Calculated properties

## rhombohedral Ba4MgTe5 [R-3m]
PBEsol results
electron band mass: 0.36 mₑ

## tetragonal MgZrRuCu [P4mm]
LDA results
ΔH_f: -0.2 eV per atom

## TaAg2Ga3 [P4mm], on the lattice of TaAg2Al3
HSE06 results
remark: doubtful
mean density of states in a window of roughly ±0.2 eV centred on E_F: 0.354 states/eV per atom

## tetragonal Si7C [P-4m2], biaxially strained by +0.5% in the (001) plane
r2SCAN results
average volume per atom: 17 Å3/atom

## orthorhombic ordered InP0.5As0.5 [Pmc21]
PBEsol+D3(BJ) results
average volume per atom: 26 Å3/atom

## zircon-type HfSiO4, +1.5% [001] uniaxial strain
SCAN+rVV10 results
average volume per atom: 11 Å3/atom
experiment: unstrained HfSiO4 (I41/amd): volume 10.73 Å³/atom (diffraction)

## 9R-BaRuO3, +1.8% shear deformation between [1-100] and [11-20]
r2SCAN results
mean density of states in a window of roughly ±0.4 eV centred on E_F: 0.588 states/eV per atom
E(ε) − E(0): 0.758 meV/atom
τ: 0.965 GPa

## rhombohedral GaAl4P3As2 [R3m]
GW (G0W0@r2SCAN) results
computed minimum direct band gap: 2.843 eV

## orthorhombic RbAs [Cmcm]
TASK results
remark: doubtful: the k-mesh, or the interpolation on it, may be too coarse
average Fermi velocity: 3.826 10⁵ m/s

## L12 NbRh3, biaxially strained by +1.5% in the (110) plane
PET-OMat-S (machine-learned potential) results
average volume per atom: 15 Å3/atom
experiment: unstrained NbRh3 (Pm-3m): volume 14.34 Å³/atom (diffraction)

## Al4TeSeS2 [R3m], at 4 GPa
HSE06+D3(BJ) results
computed minimum direct band gap: 2.096 eV

## orthorhombic HfTi2AlC4 [Pmmm], using the HfZr2AlC4 cell parameters
r2SCAN-L results
mean density of states in a window of roughly ±0.2 eV centred on E_F: 0.396 states/eV per atom

## MgPt6Ag [Fm-3m]
HSE06 results
average volume per atom: 15 Å3/atom

## tetragonal SrSeO4 [I41/a]
r2SCAN results
wavenumber of the lowest-lying optical phonon at the Brillouin zone centre (negative if imaginary): 105.2 cm^-1
mean clamped-ion dielectric constant: 2.957
isotropically averaged refractive index n(λ → ∞): 1.720
n_e − n_o: -0.014

## BaCuInSi2 [I-4m2], on the lattice of BaCuAlSi2
vdW-DF3-opt1 results
computed band gap E_g: 0.0 eV

## cubic PtAs2 [Pa-3]
HISS+SOC results
computed minimum direct band gap: 1.850 eV